DFT results

Q: What does r²SCAN give for monoclinic NaCrTiS₄ (#8) (at p = 5 GPa)?
A: The volume is 18.5 Å^3/atom.

Task: estimate the HSE result for monoclinic KAgSbCl₆ (#5).
Answer: formation enthalpy -1.01 eV per atom

Task: estimate the LDA result for Ga6Se5S (P3m1) (+2.4% uniaxial strain along [1-100]).
Answer: volume 23.2 Å^3/atom

Q: What does r²SCAN give for TiMnCoSn (F-43m) (+1.5% biaxial strain in the (001) plane) (remark: without LO-TO splitting)?
A: The ω_max(Γ) is 275 cm^-1.

Task: estimate the MS2 result for In2Se (P-3m1) (remark: doubtful: it includes the strain energy of another functional's geometry).
Answer: formation enthalpy -0.26 eV per atom

Q: What does MACE-MPA-0 (machine-learned potential) give for Pb4ZnSSe4 (R3m)?
A: The volume is 35.1 Å^3/atom.

Q: What does vdW-DF3-opt2 give for tetragonal Pd₅SbGe (#123)?
A: The DOS within ~0.2 eV of EF is 0.381 states/eV per atom.

Task: estimate the HSE result for CaRhGa (P4/nmm).
Answer: softest optical mode frequency at q = 0 (negative if unstable) 125.3 cm^-1

Q: What does HISS give for hexagonal Mg₂PtZn (#194)?
A: The calculated band gap is 0.00 eV.

Task: estimate the r²SCAN result for Ta2NbC3 (Immm).
Answer: electron-phonon coupling parameter 0.909 and electron mean free path at room temperature 3.703 nm

Task: estimate the rSCAN result for cubic BaSrFe₂O₆ (#225) (remark: doubtful: it includes the strain energy of another functional's geometry).
Answer: formation enthalpy -2.19 eV per atom

As measured, Rh (Fm-3m) has a band gap of 0 eV (a metal, no gap).
Q: What does HSEsol give for face-centered cubic Rh?
A: The calculated band gap is 0.00 eV.

Q: What does r²SCAN give for rhombohedral CrSbF₆ (#148) ([11̄00], [0001] shear strain component = +1.5%) (remark: doubtful: it relaxed to a cell whose proportions differ from the given one's by over 8%)?
A: The softest optical mode frequency at q = 0 (negative if unstable) is 112.6 cm^-1.

Q: What does HSE give for orthorhombic NaSnH (#40) (remark: without LO-TO splitting)?
A: The ω_max(Γ) is 1439 cm^-1.

Task: estimate the r²SCAN result for tetragonal LiAg₄F₅ (#87).
Answer: volume 12.7 Å^3/atom

Q: What does HISS give for tetragonal Ti₃InAl₂ (#123)?
A: The calculated band gap is 0.00 eV.